Simulation summary

At the r²SCAN level, recoil-free γ-ray resonance absorption by gold-197 in Cu₄Au₄Zn in I4/mmm, No. 139 shows an Au Mössbauer ΔEQ of 0.31 mm/s, an EFG tensor eigenvalue Vzz for Au of 2.71 ×10²¹ V/m² and an Au-site field-gradient asymmetry parameter of 0.70.
At the r²SCAN level, Sr₅Zn in C2/m, No. 12 shows an EFG tensor eigenvalue Vzz for Zn of 1.48 ×10²¹ V/m², a Zn-site field-gradient asymmetry parameter of 0.89, a Zn quadrupolar coupling magnitude of 4.38 MHz and a frequency of the uppermost Zn NQR line of 1.18 MHz.
According to r²SCAN with spin–orbit coupling, ScFeP in Pnma, No. 62 has a MCA constant of 0.20 MJ/m³, a magnetocrystalline anisotropy (MCA) of 0.055 meV per magnetic atom, an anisotropy field of 0.94 T, a dimensionless magnetic hardness (κ) of 0.93 and an upper limit of the energy product of 58 kJ/m³.
At the r²SCAN level, amorphous Hf2Nb2O9 on Si3Ge (remark: a learned potential made the glass; this method failed its lab check) shows an insulator density of 6.002 g/cc and a relative permittivity of the insulating film at optical frequencies of 4.048.
At the HSE level, Sr₄PaN₄ in C2/m, No. 12 shows a calculated E_gap of 1.39 eV.
According to r²SCAN, the point defect Va_La⁰ in Ca₃La₃(BO₃)₅ in P6₃mc, No. 186 (La-rich) (remark: ends as Ca on La's site beside a vacancy of Ca) has an E_form of 13.79 eV.
According to r²SCAN+U, CuCrF₆ in R-3, No. 148 (at 300 K) has a frequency ω at which the normalized cumulative κL of 100 nm grains reaches 50% of 104 cm-1 and a frequency ω at which the normalized cumulative κL of 100 nm grains reaches 90% of 234 cm-1.
At the HSE06 with spin–orbit coupling level, hole carriers in RbH₂PO₄·H₂O in P2₁/c, No. 14 (remark: The holes are so heavy that they may hop rather than move in bands, which the calculation assumes) shows a maximum power factor divided by relaxation time at 300 K of 2.6 ×10¹⁰ W/(m K² s).
At the r²SCAN level, KNiIO₆ in P312, No. 149 shows an rms thermal displacement of K atoms parallel to c at 298 K of 0.102 Å, a square root of the mean-square displacement (MSD) of K along an axis normal to c at 298 K of 0.135 Å, an rms thermal displacement of Ni atoms parallel to c at 298 K of 0.087 Å, a square root of the mean-square displacement (MSD) of Ni along an axis normal to c at 298 K of 0.062 Å, an rms thermal displacement of I atoms parallel to c at 298 K of 0.084 Å and a square root of the mean-square displacement (MSD) of I along an axis normal to c at 298 K of 0.061 Å.
At the r²SCAN level, CeCu₂Zn₃ in P6/mmm, No. 191 shows an EFG tensor eigenvalue Vzz for Cu of -2.73 ×10²¹ V/m², a Cu-site field-gradient asymmetry parameter of 0.05, a Cu quadrupolar coupling magnitude of 14.5 MHz, a frequency of the uppermost Cu NQR line of 7.26 MHz, an EFG tensor eigenvalue Vzz for Zn of -3.35 ×10²¹ V/m² and a Zn-site field-gradient asymmetry parameter of 0.31.
According to r²SCAN with spin–orbit coupling, naldrettite (Pd₂Sb) (remark: The undoped crystal's own electrons and holes change the coefficient by 10 μV/K or more up to 10²¹ per cm³ at 300 K, up to 10²¹ at 600 K and up to 10²¹ at 900 K, and the second set's often at heavier doping and lower temperature too. Those values, of which some even have their sign reversed, hang on the overlap, and on giving electrons and holes the same relaxation time. HSE06 gives these bands no gap) has an intrinsic Seebeck coefficient at 300 K with DOS scattering of -2 μV/K and an intrinsic Seebeck coefficient at 600 K with DOS scattering of -9 μV/K.
According to r²SCAN, Cu₄In₃AlSe₈ in P1, No. 1 has an rms atomic displacement of copper per Cartesian direction at 298 K of 0.137 Å, an rms atomic displacement of indium per Cartesian direction at 298 K of 0.111 Å, an rms atomic displacement of aluminum per Cartesian direction at 298 K of 0.101 Å and an rms atomic displacement of selenium per Cartesian direction at 298 K of 0.103 Å.
According to r²SCAN+rVV10 with HSE06 band edges, Ba on K's site in KF·2H2O in Pmc21 (in the growth that favours it most) (remark: further charges may be stable) has a defect formation energy at mid-gap of 0.55 eV.
According to r²SCAN with HSE06 band edges, the point defect Nbᵢ in BaNb₂O₆ in Pbam, No. 55 (remark: further charges may be stable) has a zero-phonon energy for hole capture at a centre of charge +3 of 2.99 eV, a relaxation energy for hole capture in charge state +3 of 0.83 eV, a mean energy of the phonons coupled to hole capture by a centre of charge +3 of 68 meV, a lower bound on the Huang–Rhys factor S for hole capture in charge state +3 of 12.2, a classical NMP hole-capture barrier (initial charge state +3) of 1.39 eV and a peak photon energy emitted if hole capture by the +3 charge state is radiative of 2.16 eV.
According to r²SCAN+U, Sr5Co3F19 in Cc has a convex hull distance ΔE_hull of 0.0 meV atom⁻¹ and a ρ_calc of 4.43 g/cc.
According to rVV10, α-GeTe has an isotropic shear modulus of 21.3 GPa, an effective isotropic Young modulus Y of 52.9 GPa, a ν (polycrystalline) of 0.239, a C11 of 81.2 GPa, a C12 of 19.5 GPa and a C13 of 20.8 GPa. In experiments on it, the shear modulus is 20 GPa (resonant ultrasound spectroscopy at room temperature), the Young's modulus is 50.9 GPa (resonant ultrasound spectroscopy at room temperature) and the Poisson's ratio is 0.27 (resonant ultrasound spectroscopy at room temperature).
At the r²SCAN with HSE06 band edges level, the point defect Ba_Ca in Ba₂CaPd₃O₆ in Fmmm, No. 69 (in the growth that favours it most) (remark: further charges may be stable) shows a defect formation energy at mid-gap of 0.61 eV.
According to r²SCAN+rVV10 with HSE06 band edges, the Bi₂O₂Te(103)/TiNiSn(110) heterointerface has a conduction band offset ΔEc (positive if lower in TiNiSn) of -0.49 eV.
At the r²SCAN with HSE06 band edges level, the point defect La_Ba in Ba₄RhSbO₈ in Cmmm, No. 65 (site 4i at 0 0.35 0, in the growth that favours it most) (remark: further charges may be stable) shows a defect formation energy of the +1 charge state for EF at the valence band edge of -0.10 eV.
At the r²SCAN level, the Be₃Sc/SiO₂ interface (remark: a learned potential made the glass) shows a work of separation W_sep without relaxation of 2.569 J m-2.
According to r²SCAN, Ti₄FeRh in P4/mmm, No. 123 has an elastic anisotropy (universal index) of 0.12.
At the r²SCAN level, Co₂NiPd₈ in C2/m, No. 12 shows an EFG tensor eigenvalue Vzz for Co of 3.65 ×10²¹ V/m², a Co-site field-gradient asymmetry parameter of 0.92, a Co quadrupolar coupling magnitude of 37.1 MHz, a frequency of the uppermost Co NQR line of 7.23 MHz, an EFG tensor eigenvalue Vzz for Ni of 2.49 ×10²¹ V/m² and a Ni-site field-gradient asymmetry parameter of 0.26.
According to r²SCAN, SrCu2SiS4 in I-42m has an rms atomic displacement of strontium per Cartesian direction at 298 K of 0.114 Å, an rms atomic displacement of copper per Cartesian direction at 298 K of 0.144 Å, an rms atomic displacement of silicon per Cartesian direction at 298 K of 0.088 Å and an rms atomic displacement of sulfur per Cartesian direction at 298 K of 0.102 Å.
According to r²SCAN with spin–orbit coupling, Pd₉CuAg₂ in P4/mmm, No. 123 has a MCA constant of 0.016 MJ/m³ and a magnetocrystalline anisotropy (MCA) of 0.0020 meV per magnetic atom.